Formula & Space group & Case & Theory & Remark & Result & expt. \\
\hline
BaAu2Ga2 & P4/nmm & Al substituting for Ga (4-fold site), 1 in 16 & r²SCAN+SOC & doubtful: it includes the strain energy of another functional's geometry & substitution energy E_sub -0.06 eV & - \\
Au3In4Sb2 & Immm & - & PET-OMat-S (machine-learned potential) & - & ΔH_f -0.16 eV atom⁻¹ & - \\
Zr2TiS6 & - & neutral Zr vacancy in a sheet, vs. pure elements, 27 atoms/cell & MS2 & doubtful: it includes the strain energy of another functional's geometry & energy of formation 6.87 eV & - \\
BaSr3In2Ga2O10 & P1 & - & B3LYP & - & calculated energy band gap 3.42 eV & - \\
AgCuFe2O4 & P-6m2 & - & HSE06 & - & calculated widest gap in the density of states around E_F 1.612 eV; calculated ε(lowest unoccupied) − ε(highest occupied) 1.612 eV; maximum local spin moment 4.218 μ_B & - \\
MgScNi & P-62m & (10-10)-oriented surface, film 18.2 angstroms in thickness & r2SCAN & - & mean density of states in a window of roughly ±0.2 eV centred on E_F 0.776 states/eV per atom & - \\
inverse trirutile WV2O6 & - & - & r2SCAN & - & mean density of states in a window of roughly ±0.4 eV centred on E_F 0.368 states/eV per atom; spin polarisation in the vicinity of the Fermi level 99.20 %; maximum local spin moment 1.566 μ_B & ordered moment = 0.9 μB (for V, neutron powder diffraction) \\
Sc2ZrN3 & P-3m1 & (10-10)-oriented surface, film 5.5 angstroms in thickness & optB88-vdW & - & workfunction 3.34 eV & - \\
TaW3Mo4 & Pmmm & neutral Mo vacancy (next to 8 W), 32-atom cell, from the pure elements & PBEsol & - & energy of formation 3.72 eV & - \\
Cd4SnS5 & I4/mmm & (001)-oriented surface, film 13.6 angstroms in thickness & rev-vdW-DF2 & doubtful & workfunction 4.41 eV & - \\
Ag2Ga2Se3Te & C2 & Sb substituting for Se (site 1 of 2), 1 in 12 & vdW-DF2 & - & calculated ε(lowest unoccupied) − ε(highest occupied) 0.000 eV & - \\
PdAuAg & - & (100) surface slab, film thickness ~9 Å, plane indexed on the ordered lattice, Cd replacing the outermost Ag atoms & r2SCAN & - & mean density of states in a window of roughly ±0.2 eV centred on E_F 0.357 states/eV per atom & - \\
NbIr & Pmma & Pt substituting for Nb (site 2 of 2), 1 in 12 & HSE06 & - & mean density of states in a window of roughly ±0.4 eV centred on E_F 0.545 states/eV per atom & - \\
BaCa2Mg2Sn2 & R-3m & (10-11) surface, 4.3 Å film & HSE06 & - & calculated energy band gap 0.00 eV & - \\
NaO3 & Imm2 & (010)-oriented surface, film 8.1 angstroms in thickness & HSE06 & doubtful & workfunction 5.73 eV & - \\
Pd6Bi5AsSb2 & P1 & dopants on nearby sites & MS-B86bl & doubtful: it includes the strain energy of another functional's geometry & E_int of the pair (< 0 for attraction) -0.382 eV & - \\